DFT (r2SCAN) run on Ti6Pb2O (0001) [P-3m1, #164] finished: r²SCAN adsorption energy of F = -2.96 eV
hybrid DFT (HSE06) run on BaZrTeO6 [P-31c] finished: calculated bandgap = 4.6 eV
DFT (r2SCAN) run on MnNi4Al3 [R-3m, #166] finished: minimum swap energy ΔE_swap over pairs of unlike atoms = 0.19 eV
hybrid DFT (HSE06) run on rhombohedral BaTiO3 finished: calculated bandgap = 4.0 eV [experiment: BaTiO3 (perovskite, P4mm): band gap 3.3 eV (approximate)]
r2SCAN+rVV10 run on Gd4Sb3 [I-43d], (111) surface finished: surface energy σ = 1.2 J/m^2
DFT (r2SCAN) run on Ag2SnTe2S [Cc] finished: total magnetic moment per atom = 0.0 μ_B/atom
DFT (r2SCAN) run on Y2Ti3O8Cl2 (110) [Pbcn, #60] finished: surface energy σ = 0.6 J/m^2
hybrid DFT (HSE06) run on Tl2Te3 [C2/c, #15] finished: calculated min. direct gap = 1.18 eV, calculated band gap with SOC = 0.84 eV [experiment: band gap 0.7 eV]
derived from HSE06, and from the study of doping limits (r2SCAN+rVV10, against HSE06's band edges) run on MgHgTe2 [I-42d, #122] finished: energy span from the hole-doping limit to the electron-doping limit = 1.31 eV
r2SCAN+rVV10 run on Cs3(O2)2 [Fdd2, #43] (remark: the magnetic order is undecided) finished: highest magnetic moment on any atom = 0.19 μ_B, saturation magnetization = 0.07 T, E(lowest non-FM order) − E(FM) = 1 meV per magnetic atom
DFT (r2SCAN) run on NaAgGe [Imm2, #44] finished: formation enthalpy = -0.1 eV per atom
r2SCAN+rVV10 run on HfZr2N (0001) [P63/mmc, #194] finished: surface energy σ = 2.2 J/m^2
r2SCAN+rVV10 run on Na2InBi2 [C2/m] finished: D_calc = 6.28 g/cm³, decomposition energy (negative if stable) = 29 meV/atom, E_coh per atom = 2.32 eV per atom, density of states at the Fermi energy = 0.15 per eV per atom
r2SCAN+rVV10 run on Hg3BeTe4 [P-43m, #215], Cu in an interstitial position finished: change in cell volume induced by one extra copper atom = 19.5 Å3, difference in total cell magnetic moment (with minus without one interstitial Cu atom) = 0.00 μ_B
DFT (r2SCAN) run on Cs3In2Bi2 [Immm], (001) surface finished: non-dissociative H2O adsorption energy with the r2SCAN functional = -0.57 eV
DFT (r2SCAN) run on TaCuSi [Pnma] finished: crystal elongation from the Wulff construction = 1.03, flatness of the Wulff construction = 1.03, area fraction of the dominant facet family in the Wulff shape = 39 %, weighted surface energy γ̄ (Wulff shape) = 2.143 J/m^2, formation energy of a 5-nanometer particle = -0.184 eV per atom, Wulff shape sphericity Ψ = 0.94
DFT (r2SCAN) run on TaCoB2 (010) [Pnma, #62], slab: large finished: r²SCAN adsorption energy of F = -1.95 eV
DFT (r2SCAN) run on RhSb [Pnma, #62] finished: volume = 19 Å³ per atom [experiment: volume 18.26 Å³/atom (diffraction)]
DFT (r2SCAN) run on YTa3N6 [P21/m, #11], Na in an interstitial position (remark: may include the filling of a band) finished: voltage for inserting one sodium atom = -2.79 V
r2SCAN+rVV10 run on Cr3Nb5Se20 (10-1) [Pm, #6] finished: surface energy σ = 0.2 J/m^2
DFT (r2SCAN) run on Fe2MnSi [Fm-3m], (331) surface finished: electron work function = 4.2 eV
DFT (r2SCAN) run on Sc4In2O9 [P-3c1, #165] finished: shear modulus G = 79 GPa, modulus of elasticity in tension = 208 GPa
DFT (r2SCAN) run on Tb3Co2Ge4 [C2/m, #12] finished: D_calc = 8.65 g/cm³, decomposition energy (negative if stable) = 16 meV/atom, density of states at the Fermi energy = 0.46 per eV per atom
r2SCAN+rVV10 run on ZnBe2Te3 [Cc, #9] finished: total (electronic + ionic) dielectric constant ε0 for screening of a point charge = 9.0
DFT-PBEsol run on Sc2Zr3N4 [P-3m1], (10-13) surface finished: electron work function = 3.0 eV
DFT (r2SCAN) run on BaGd2O4 [Pnma] finished: formation enthalpy = -3.5 eV per atom
r2SCAN+rVV10 run on CaAlBi [P4/nmm, #129] finished: D_calc = 5.58 g/cm³, E_coh per atom = 3.11 eV per atom, density of states at the Fermi energy = 0.69 per eV per atom
DFT (r2SCAN) run on Ta5GaSn2 (411) [I4/mcm, #140] finished: electron work function = 4.2 eV
DFT (r2SCAN) run on ErMo2Al4 (112) [I4/mmm, #139] finished: electron work function = 4.1 eV
hybrid DFT (HSE06) run on AlThSbO6 [P312, #149] finished: calculated min. direct gap = 6.02 eV, D_calc = 7.05 g/cm³, decomposition energy (negative if stable) = 12 meV/atom
DFT (r2SCAN) run on NaNb6Se8 [P-3, #147] finished: K0 = 84 GPa
hybrid DFT (HSE06) run on Ga2SiSe [I-42d] finished: total magnetic moment per atom = 0.0 μ_B/atom